Calculated properties

Within DFT-LDA, Sc2FeAlC (P4/mmm) (remark: without LO-TO splitting) is found to have a highest Γ-point phonon frequency of 802 1/cm.

Within HSE06@PBE, Cs3SbBr6 (No. 225) is found to have a theoretical direct band gap of 3.599 eV.

Within r2SCAN+D3(BJ), CSe2 (No. 136) (at 1.5 GPa) is found to have a theoretical density of 3.610 g/cm3, a mean nearest-neighbour distance of 1.689 Å, a min. C–1NN distance of 1.689 Å and a first-shell C bond distance (max.) of 1.689 Å.

Within hybrid DFT (HSE06), Ir2SbAsS2 (No. 4) (+6.75% shear strain between [100] and [010]) is found to have a theoretical direct band gap of 2.305 eV, a hole conductivity effective mass (directional harmonic mean) of 0.397 m0, an energy difference ΔE with respect to the unstrained lattice of 23.15 meV atom⁻¹ and a τ of 6.319 GPa.

C3H5Br5NNb (No. 33) (on the lattice of C3H5Cl5NNb) was studied in HISS, where its theoretical energy gap equals 2.94 eV.

UIrGe2 (Immm) was studied in MS1, where its net magnetic moment μ equals 0.51 Bohr magnetons per atom.

MnB (No. 63) was studied in PET-OMat-S (machine-learned potential), where its average volume per atom equals 8.3 A^3/atom. Measurements on MnB (Pnma) find a volume of 8.58 Å³/atom (diffraction).

Li2MgCdP2 (No. 115) was studied in sX-LDA, where its effective mass of electrons equals 0.31 m0.

GaSiTe3 (No. 12) was studied in DFT-LDA, where its average volume per atom equals 28.1 A^3/atom.

Within DFT (PBEsol), MgMnIrPt (F-43m) (remark: not the ground state) is found to have a theoretical energy gap of 0.00 eV.

Within WC, SrY2S3 (No. 164) (P-3m1 order with 17% unlike pairs) is found to have a density of states within about 0.4 eV of the Fermi energy of 0.333 states/eV per atom.

Lu2V2O7 (Fd-3m) (on the lattice of Lu2Zr2O7) was studied in DFT (r2SCAN), where its mean nearest-neighbour distance equals 2.081 Å and its ⟨d_NN⟩ (V site, 6-fold coordination) equals 2.016 Å.

Rb3NiH6 (No. 225) was studied in DFT (PBEsol), where its theoretical density equals 3.403 g/cm3, its mean nearest-neighbour distance equals 1.984 Å, its lattice parameter a equals 8.559 Å and its ⟨d_NN⟩ (Ni site, 6-fold coordination) equals 1.567 Å.

HfCrPd6 (No. 123) was studied in DFT (PBEsol), where its density of states within about 0.2 eV of the Fermi energy equals 0.898 states/eV per atom, its DOS spin polarization near E_F equals 65.76 %, its highest spin magnetic moment among all atomic sites equals 2.958 Bohr magnetons, its E_MCA (positive: easy axis, negative: easy plane) equals -0.003 meV atom⁻¹, its MAE density (easy axis if positive) equals -0.035 MJ/m³ and its μ_orb of the most magnetic element equals 0.018 Bohr magnetons.

Within PET-OMat-S (machine-learned potential), Ca3FeN3 (No. 63) is found to have a formation energy from the elements of -0.81 eV/atom.

Zr3W3C5 (No. 8) (+1% biaxial strain in the (001) plane) was studied in LAK, where its theoretical energy gap equals 0.00 eV.